PBEsol gives Br3Cl3Cu2Rb2 (Cm) (+2% [100] uniaxial strain) a density of electronic states g(E) within roughly 0.2 eV on either side of the Fermi level of 0.676 states/eV per atom.
LDA gives an isolated sheet of GeS4Sb2 (keeping the GeSb2Se4 lattice) (remark: doubtful) an electron work function of 6.4 eV.
PBE gives Pb4SSe2Te (C2/m) an atomic volume of 31 Å3/atom.
SevenNet-l3i5 (machine-learned potential) gives CoPd2Si6 (P-3m1) (remark: doubtful: it relaxed to a cell whose proportions differ from the given one's by over 8%) a wavenumber of the lowest-lying optical phonon at the Brillouin zone centre (negative if imaginary) of 46.17 1/cm.
GW (G0W0@PBE) gives O4SiZr (P4/nbm) ([100], [001] shear strain component = +4.5%) a calculated VBM–CBM gap of 5.1 eV. When unstrained O4SiZr (phase not stated) is measured, the band gap is 6.5 eV (approximate).
vdW-DF-cx predicts that gold copper germanide (AuCuGe2) (P-3m1) (+2% isotropic strain within the (10-10) plane) has a density of electronic states g(E) within roughly 0.2 eV on either side of the Fermi level of 0.366 states/eV per atom and a mean Fermi velocity ⟨vF⟩ of 9.814 10⁵ m/s.
PBE predicts that AgCl (F-43m) (+1% uniaxial strain along [110]) (remark: without LO-TO splitting) has a top zone-centre optical mode of 123 1/cm. In the lab, unstrained AgCl (Fm-3m) shows a highest zone-centre phonon of 105 cm⁻¹ (290 K, far-infrared reflection).
LDA gives tin platinum sulfide (SnPtS4) (P3m1) (+1.6% biaxial strain in (0001), no Poisson relaxation) a calculated VBM–CBM gap of 0.5 eV.